{"compound": "ordered SnMg0.75Cd0.25O2", "system": "ultrathin sheet", "method": "DFT (PBEsol)", "remark": "doubtful", "ionization energy [eV]": 5.44}
{"compound": "ZrTa2C3", "space_group": "#164", "method": "r2SCAN meta-GGA", "calculated E_gap [eV]": 0.00}
{"compound": "CdZn2S2Se(11-20)", "space_group": "#156", "system": "5.9 Å thick layer", "method": "r2SCAN meta-GGA", "mean nearest-neighbour (NN) spacing [Å]": 2.347, "slab thickness d between the centres of the outermost atoms [Å]": 4.753, "minimum interatomic distance [Å]": 2.258}
{"compound": "ordered WGe0.5Si1.5(0 1 0)", "space_group": "#38", "system": "9.2 Å thick layer", "method": "DFT (PBE)", "work function [eV]": 4.39}
{"compound": "MgSiO3", "space_group": "#155", "method": "MACE-MPA-0 (machine-learned potential)", "E_form [eV/atom]": -2.75, "experiment": "MgSiO3 (enstatite (orthorhombic), Pbca): formation enthalpy -1546.8 kJ/mol, or -3.2063 eV/atom (298.15 K)"}
{"compound": "HgSiN2", "space_group": "#160", "system": "Ga-on-Si substitution (Ga_Si), 1 of 7 replaced", "method": "DFT (PBEsol)", "lattice parameter a [Å]": 3.133, "lattice constant c [Å]": 17.66, "average distance from the dopant site to its nearest neighbor [Å]": 1.835, "relative variation of the volume per atom [%]": 1.040}
{"compound": "K2Au2GeSe4", "space_group": "#70", "method": "r2SCAN meta-GGA", "remark": "doubtful: it includes the strain energy of another functional's geometry", "E_form [eV/atom]": -0.73}
{"compound": "ordered Ga0.5Al0.5N(0 1 0)", "space_group": "#8", "system": "7.9 Å thick layer", "method": "DFT (PBE)", "ionization energy [eV]": 5.71}
{"compound": "ordered W0.5Mo0.5Te2", "space_group": "#8", "method": "HSE06@PBE", "calculated direct gap Eg,dir [eV]": 1.393}
{"compound": "ordered W0.5Mo0.5N", "space_group": "#187", "system": "neutral W vacancy (V_W), periodic cell with 36 atoms", "method": "r2SCAN meta-GGA", "mean radial shift ⟨Δr⟩ of the defect's first neighbours (negative if inward) [Å]": 0.080, "maximum atomic displacement in the host lattice [Å]": 0.141}
{"compound": "In2CTe", "space_group": "#160", "method": "PET-OMat-S (machine-learned potential)", "remark": "without LO-TO splitting", "highest phonon wavenumber at q = 0 (without LO–TO splitting) [1/cm]": 471}
{"compound": "gamma-HAlO2", "space_group": "#36", "method": "HSE06@PBE", "calculated direct gap Eg,dir [eV]": 7.257}
{"compound": "D1a MoNi4(0 0 1)", "system": "3.5 Å thick layer", "method": "DFT (PBE)", "remark": "doubtful: it includes the strain energy of another functional's geometry", "surface energy [J/m²]": 2.48}
{"compound": "Be2SeS", "space_group": "P-4m2", "method": "r2SCAN meta-GGA", "highest Gamma-point phonon wavenumber of the calculated cell [1/cm]": 647.2, "mixing energy relative to BeSe and BeS in the F-43m structure [meV per atom]": 15.78}
{"compound": "ZrVNi4", "space_group": "#12", "method": "DFT (PBEsol)", "minimum interatomic distance [Å]": 2.430}
{"compound": "chalcopyrite BeSnAs2(1 1 0)", "space_group": "#122", "system": "11.9 Å thick layer", "method": "PBEsol+D3(BJ)", "electron affinity [eV]": 4.59}
{"compound": "SnGe3O8", "space_group": "C2/m", "method": "r2SCAN meta-GGA", "average distance from Ge to its 6 nearest neighbors [Å]": 1.905}
{"compound": "Ge4Si3C(11-20)", "space_group": "#156", "system": "3.8 Å thick layer", "method": "DFT (PBE)", "surface energy [J/m²]": 0.62}
{"compound": "monoclinic YNbO4", "system": "neutral Y vacancy (V_Y), periodic cell with 24 atoms", "method": "DFT (PBEsol)", "cell spin magnetic moment [μB]": 3, "largest atomic spin magnetic moment [μB]": 0.524}
{"compound": "wurtzite ZnSe", "space_group": "#186", "system": "neutral Se vacancy (V_Se), supercell of 36 atoms, under selenium-rich conditions", "method": "DFT (PBE)", "remark": "doubtful", "E_form [eV]": 3.41}
{"compound": "VN", "space_group": "#194", "system": "neutral vanadium vacancy (Vac_V) (site 2 of 2), periodic cell with 32 atoms", "method": "r2SCAN meta-GGA", "remark": "doubtful", "DOS within ~0.4 eV of EF [states/eV per atom]": 0.367, "spin polarization ratio near the Fermi energy [%]": 15.76, "cell spin magnetic moment [μB]": 5.935, "largest atomic spin magnetic moment [μB]": 1.171}
{"compound": "HfSiC2(11-20)", "space_group": "#156", "system": "8.3 Å thick layer", "method": "DFT (PBE)", "electron affinity [eV]": 2.88}
{"compound": "Li", "space_group": "#63", "method": "WC", "average volume per atom [Å^3/atom]": 20.3, "experiment": "Li (Im-3m): volume 21.61 Å³/atom (293 K, diffraction)"}
{"compound": "hcp Y(10-10)", "space_group": "#194", "system": "9.3 Å thick layer", "method": "DFT (PBEsol)", "surface energy [J/m²]": 1.08}